1. Li8 O6 Sn1 in P63cm: rigid-ion Morse (force field) bulk modulus 102 GPa
2. C2 Si1 Zr1 in P3m1: MACE-MPA-0 (machine-learned potential) bulk modulus 146 GPa
3. defect chalcopyrite CdGa2Se4: PBE+D3 bulk modulus 37 GPa; vs expt.: bulk modulus 42 GPa (defect chalcopyrite, high-pressure X-ray diffraction)
4. HgS in P63mc, started as P63mc (form 1): DFT-r2SCAN bulk modulus 58 GPa; vs expt.: HgS (phase not stated): bulk modulus 68.6 GPa
5. Nb1 O8 W3 in P2/m: PET-OMAD-S (machine-learned potential) bulk modulus 274 GPa
6. Pt in Fm-3m: DFT (LDA) bulk modulus 312 GPa; vs expt.: bulk modulus 278.3 GPa (fcc)
7. Ni4 Pd1 in Immm: EAM (force field) bulk modulus 155 GPa
8. C2 Mo1 Zr1 in P4/mmm, lattice fixed to that of TaMoC2: DFT-r2SCAN bulk modulus 371 GPa
9. Ag2 Ni1 in I4/mmm: EAM (force field) bulk modulus 114 GPa
10. Ag3 Cl4 Na1 in P-43m: PET-OMat-S (machine-learned potential) bulk modulus 26 GPa
11. Pd5 Sr1 in P6/mmm: DFT-PBEsol bulk modulus 130 GPa
12. Hg1 Se2 Zn1 in R3m: DFT-PBE bulk modulus 49 GPa
13. Ag3 Hg3 Sn2 in Pmm2: PET-OMAD-S (machine-learned potential) bulk modulus 65 GPa
14. Co7 Fe2 Mn1 in P3m1: PET-OMat-S (machine-learned potential) bulk modulus 79 GPa
15. B1 Si1 W2 in P-6m2: PET-MAD-S 1.6 (machine-learned potential) bulk modulus 242 GPa
16. Cu3Au-type Pt3In: DFT (LDA) bulk modulus 245 GPa
17. c-Na3PSe4: DFT-PBEsol bulk modulus 24 GPa
18. C2 Ta1 Zr1 in P4/mmm: optB86b-vdW bulk modulus 280 GPa
19. O2 Zr1 in Pnma: PET-OMAD-S (machine-learned potential) bulk modulus 116 GPa; vs expt.: O2 Zr1 (phase not stated): bulk modulus 212 GPa
20. Nb1 S2 Se2 W1 in P-6m2: GFN1-xTB (tight binding) bulk modulus 50 GPa
21. Ba3 O9 Sn1 Zr2 in P4/mmm: rigid-ion Morse (force field) bulk modulus 172 GPa
22. InGa3Se2S2 in P3m1: r²SCAN+D4 bulk modulus 31 GPa
23. Pb3 S1 Te2 in P-3m1: WC bulk modulus 50 GPa
24. TaNbN in Cm: PET-OMAD-S (machine-learned potential) bulk modulus 248 GPa
25. C2 Cd1 Mn1 O6 in R-3, lattice fixed to that of MnFeC2O6: PET-OMat-S (machine-learned potential) bulk modulus 139 GPa
26. In1 P1 in R-3m: GFN1-xTB (tight binding) bulk modulus 51 GPa; vs expt.: In1 P1 (F-43m): bulk modulus 71.1 GPa
27. Mg4 P8 Si1 Sn3 in P3m1: PET-OMat-S (machine-learned potential) bulk modulus 51 GPa
28. C2 Hf1 N5 Ti6 in R3m: MACE-MPA-0 (machine-learned potential) bulk modulus 268 GPa
29. CuAu-type InGaP2: PET-MAD-S 1.6 (machine-learned potential) bulk modulus 71 GPa
30. Al1 C1 Ni3 in Pm-3m, lattice fixed to that of MgCNi3: DFT-PBE bulk modulus 171 GPa
31. Ni9 Pt1 Ru2 in P4/mmm: PET-OMat-S (machine-learned potential) bulk modulus 204 GPa
32. Ca3 S1 Si1 in Imma: DFT-r2SCAN bulk modulus 41 GPa